Calculated properties

| Formula | Space group | Case | Functional | Remark | Result | measured |
|---|---|---|---|---|---|---|
| ZnIn2SiO6 | P-6m2 | - | DFT-PBE | - | G_VRH 18.34 GPa; modulus of elasticity (Hill average) 52.12 GPa; c11 183.5 GPa; c12 176.6 GPa; c13 82.21 GPa; c33 92.97 GPa | - |
| In6PAs4Sb | P3m1 | - | PET-OMat-S (machine-learned potential) | - | G_VRH 23.68 GPa; modulus of elasticity (Hill average) 60.72 GPa; c11 82.02 GPa; c12 30.67 GPa; c13 25.68 GPa; c33 90.30 GPa | - |
| HfVO4 | R-3m | - | MACE-MPA-0 (machine-learned potential) | - | G_VRH 89.28 GPa; modulus of elasticity (Hill average) 240.3 GPa; c11 390.6 GPa; c12 188.5 GPa; c13 214.0 GPa; c33 330.5 GPa | - |
| WCr3O8 | Cmmm | - | MACE-MPA-0 (machine-learned potential) | - | G_VRH 77.99 GPa; modulus of elasticity (Hill average) 205.5 GPa; VRH Poisson's ratio 0.318; polycrystalline longitudinal sound velocity 6.965 km/s; polycrystalline transverse sound velocity 3.600 km/s; Debye characteristic temperature from elastic data 543.5 K | - |
| Na2Mn2AsP | P4mm | - | MACE-MPA-0 (machine-learned potential) | not the ground state | G_VRH 27.06 GPa; modulus of elasticity (Hill average) 63.91 GPa; c11 83.09 GPa; c12 22.65 GPa; c13 18.70 GPa; c33 37.33 GPa | - |
| Al9PtNi2 | P4/mmm | - | PET-OMat-S (machine-learned potential) | - | G_VRH 32.65 GPa; modulus of elasticity (Hill average) 89.70 GPa; c11 193.5 GPa; c12 79.88 GPa; c13 81.01 GPa; c33 194.5 GPa | - |
| TiSi5N8 | I-4 | - | MACE-MPA-0 (machine-learned potential) | - | G_VRH 100.5 GPa; modulus of elasticity (Hill average) 262.7 GPa; c11 306.4 GPa; c12 190.4 GPa; c13 185.0 GPa; c33 313.5 GPa | - |
| Ta4NbC5 | R-3m | - | PET-OMat-S (machine-learned potential) | - | G_VRH 174.8 GPa; modulus of elasticity (Hill average) 441.6 GPa; c11 531.1 GPa; c12 181.4 GPa; c13 218.9 GPa; c33 493.1 GPa | - |
| PbPd3S4 | Pmmm | - | PET-OMat-S (machine-learned potential) | - | G_VRH 11.84 GPa; modulus of elasticity (Hill average) 33.50 GPa | - |
| Lu2GaInO6 | P-6m2 | - | MACE-MPA-0+D3(BJ) (machine-learned potential) | - | G_VRH 66.18 GPa; modulus of elasticity (Hill average) 174.9 GPa; c11 250.3 GPa; c12 134.9 GPa; c13 123.2 GPa; c33 214.2 GPa | - |
| Sr2SnNbO6 | P4/mmm | - | SevenNet-l3i5 (machine-learned potential) | - | G_VRH 72.68 GPa; modulus of elasticity (Hill average) 187.3 GPa; c11 298.4 GPa; c12 68.81 GPa; c13 83.36 GPa; c33 263.0 GPa | - |
| ScIn2GaO6 | R3 | - | DFT-PBEsol | - | G_VRH 70.13 GPa; modulus of elasticity (Hill average) 186.3 GPa; c11 304.4 GPa; c12 161.4 GPa; c13 119.2 GPa | - |
| Sc7AlN8 | C2/m | - | DFT-PBEsol | - | G_VRH 162.3 GPa; modulus of elasticity (Hill average) 389.3 GPa | - |
| Mg2GeSiO6 | R3 | - | rigid-ion Morse (force field) | - | G_VRH 88.35 GPa; modulus of elasticity (Hill average) 230.1 GPa; c11 382.3 GPa; c12 158.6 GPa; c13 88.73 GPa; c33 327.3 GPa | - |
| InAl2As3 | P3m1 | - | DFT (LDA) | - | G_VRH 35.68 GPa; modulus of elasticity (Hill average) 91.39 GPa; c11 123.6 GPa; c12 45.43 GPa; c13 38.17 GPa | - |
| ScInN2 | C2/m | - | PET-MAD-S 1.6 (machine-learned potential) | - | G_VRH 118.5 GPa; modulus of elasticity (Hill average) 295.2 GPa; VRH Poisson's ratio 0.246; polycrystalline longitudinal sound velocity 7.337 km/s; polycrystalline transverse sound velocity 4.260 km/s; Debye characteristic temperature from elastic data 615.7 K | - |
| CdZnF4 | I4_1/a | - | PET-OMat-S (machine-learned potential) | - | G_VRH 14.28 GPa; modulus of elasticity (Hill average) 40.25 GPa; c11 123.3 GPa; c12 65.81 GPa; c13 48.65 GPa; c33 99.46 GPa | - |
| SnC7 | P-43m | - | PET-OMAD-S (machine-learned potential) | - | G_VRH 190.6 GPa; modulus of elasticity (Hill average) 464.4 GPa; c11 458.1 GPa; c12 182.6 GPa; c44 237.0 GPa; VRH Poisson's ratio 0.218 | - |
| Ta2V2CN3 | C2/m | - | MACE-MPA-0 (machine-learned potential) | - | G_VRH 136.3 GPa; modulus of elasticity (Hill average) 342.6 GPa; VRH Poisson's ratio 0.257; polycrystalline longitudinal sound velocity 6.192 km/s; polycrystalline transverse sound velocity 3.542 km/s; Debye characteristic temperature from elastic data 545.8 K | - |
| delta′-NbN | P63/mmc | - | MACE-MPA-0 (machine-learned potential) | - | G_VRH 157.3 GPa; modulus of elasticity (Hill average) 417.5 GPa; energy per atom referenced to the I41md structure -10.75 meV per atom; VRH Poisson's ratio 0.328; polycrystalline longitudinal sound velocity 8.675 km/s; polycrystalline transverse sound velocity 4.394 km/s | NbN (hexagonal epsilon-NbN, P63/mmc): shear modulus 200.5 GPa (ceramic, 300 K, ultrasonic interferometry), Poisson's ratio 0.272 (ceramic, 300 K, ultrasonic interferometry), longitudinal speed of sound 8.77 km/s (ceramic, 300 K, ultrasonic interferometry), transverse speed of sound 4.91 km/s (ceramic, 300 K, ultrasonic interferometry); NbN (hexagonal): Young's modulus 480 GPa |
| HfTiRuN3 | P3m1 | - | PET-OMAD-S (machine-learned potential) | - | G_VRH 155.4 GPa; modulus of elasticity (Hill average) 388.4 GPa; c11 507.9 GPa; c12 164.7 GPa; c13 158.7 GPa; c33 372.8 GPa | - |
| rutile SnO2 | P42/mnm | started as Pnnm | MACE-MPA-0 (machine-learned potential) | - | G_VRH 84.54 GPa; modulus of elasticity (Hill average) 218.2 GPa; c11 218.8 GPa; c12 139.2 GPa; c13 130.0 GPa; c33 355.1 GPa | shear modulus 101.7 GPa, Young's modulus 236 GPa (298 K), C11 262 GPa (single crystal, ultrasonic pulse superposition), C12 177 GPa (single crystal, ultrasonic pulse superposition), C13 156 GPa (single crystal, ultrasonic pulse superposition), C33 449.6 GPa (cassiterite (rutile structure), 298 K) |
| Zn2SeS | P-4m2 | - | DFT-PBEsol | - | G_VRH 31.04 GPa; modulus of elasticity (Hill average) 81.30 GPa; c11 120.6 GPa; c12 33.76 GPa; c13 58.64 GPa | - |
| Hf4AgZnAl6 | C2/m | - | MACE-MPA-0 (machine-learned potential) | - | G_VRH 84.30 GPa; modulus of elasticity (Hill average) 210.2 GPa | - |
| CoNiAu2Sn4 | P2/m | - | PET-OMat-S (machine-learned potential) | - | G_VRH 37.14 GPa; modulus of elasticity (Hill average) 98.39 GPa; VRH Poisson's ratio 0.325; polycrystalline longitudinal sound velocity 3.736 km/s; polycrystalline transverse sound velocity 1.904 km/s; Debye characteristic temperature from elastic data 234.1 K | - |
| Ga3PAs2 | I-4m2 | - | PET-OMAD-S (machine-learned potential) | - | G_VRH 38.65 GPa; modulus of elasticity (Hill average) 97.62 GPa; c11 129.8 GPa; c12 25.76 GPa; c13 50.92 GPa; c33 102.3 GPa | - |
| HfNiGe | F-43m | lattice fixed to that of HfNiSn | DFT-PBEsol | - | G_VRH 64.32 GPa; modulus of elasticity (Hill average) 155.0 GPa; c11 164.5 GPa; c12 49.20 GPa; c44 69.18 GPa | - |
| TmN | Fm-3m | - | PET-OMat-S (machine-learned potential) | - | G_VRH 135.9 GPa; modulus of elasticity (Hill average) 321.9 GPa; c11 355.9 GPa; c12 76.72 GPa; c44 133.6 GPa; VRH Poisson's ratio 0.184 | - |
| SnGeSe4 | P2_1/c | - | PET-OMat-S (machine-learned potential) | - | G_VRH 9.21 GPa; modulus of elasticity (Hill average) 25.41 GPa; VRH Poisson's ratio 0.380; polycrystalline longitudinal sound velocity 3.064 km/s; polycrystalline transverse sound velocity 1.347 km/s; Debye characteristic temperature from elastic data 149.7 K | - |
| BaSrAs4O12 | P2/m | - | MACE-MPA-0 (machine-learned potential) | - | G_VRH 52.10 GPa; modulus of elasticity (Hill average) 134.0 GPa; VRH Poisson's ratio 0.285; polycrystalline longitudinal sound velocity 5.966 km/s; polycrystalline transverse sound velocity 3.269 km/s; Debye characteristic temperature from elastic data 455.1 K | - |
| LaFeAl2O6 | P4/mmm | - | MACE-MPA-0 (machine-learned potential) | - | G_VRH 37.78 GPa; modulus of elasticity (Hill average) 105.9 GPa; c11 252.2 GPa; c12 145.8 GPa; c13 136.3 GPa; c33 281.1 GPa | - |
| cubic perovskite calcium stannate | Pm-3m | - | LAK | - | G_VRH 92.84 GPa; modulus of elasticity (Hill average) 235.6 GPa; c11 322.1 GPa; c12 93.65 GPa; c44 80.81 GPa | CaSnO3 (Pnma): shear modulus 88 GPa (powder, ultrasonic interferometry) |